Simulation summary

crystal & space group & measured & theory & result \\
\hline
KHgRhCl6 & P-31c & - & r²SCAN+rVV10 & mean Bader charge (K) 0.87 e; mean Bader charge (Hg) 0.94 e; mean Bader charge (Rh) 1.05 e; mean Bader charge (Cl) -0.48 e \\
intermetallic Nb$_{2}$VFe$_{3}$ & P6$_{3}$/mmc & - & r2SCAN & nearest neighbours (Fe–Fe) 2.41 Å; nearest neighbours (V–Fe) 2.48 Å; nearest neighbours (Nb–V) 2.86 Å \\
K2Os(NO)(NO2)2Cl3 & P21/m & K2Os(NO)(NO2)2Cl3 (P-1): volume = 18.79 Å³/atom (diffraction) & r2SCAN & volume 19.0 Å³ per atom \\
C$_{28}$H$_{28}$CuN$_{14}$ & P$\bar{1}$ & - & r²SCAN+rVV10 & net magnetic moment 0.01 μB per atom \\
CsPuGeTe$_{3}$ & P2$_{1}$/m & - & r²SCAN+rVV10 & energy above hull 36 meV/atom; cohesive energy 3.65 eV/atom; density 5.84 g/cm³; formation energy with spin-orbit coupling -0.958 eV/atom \\
Ti$_{2}$O$_{3}$F & Pnnm & - & r²SCAN+U & electrons per atom (filled shells, Ti 3d) 2.0; band centre from the valence band top (filled shells, Ti 3d) -4.85 eV; electrons per atom (filled shells, O 2p) 4.9; band centre from the valence band top (filled shells, O 2p) -5.04 eV; electrons per atom (filled shells, F 2p) 5.6; band centre from the valence band top (filled shells, F 2p) -6.13 eV \\
AgIn2Ga2 & Ibam & - & r2SCAN & electrons per atom (filled shells, Ag 4d) 9.7; band centre from the Fermi level (filled shells, Ag 4d) -5.57 eV; electrons per atom (filled shells, In 5s) 1.1; band centre from the Fermi level (filled shells, In 5s) -5.25 eV; electrons per atom (filled shells, In 5p) 1.8; band centre from the Fermi level (filled shells, In 5p) -3.54 eV \\
SrRhGeN & P4/nmm & - & r2SCAN & width of hyperbolic range 0.25 eV; mean interband ε2 from 800 to 2500 nm 19 \\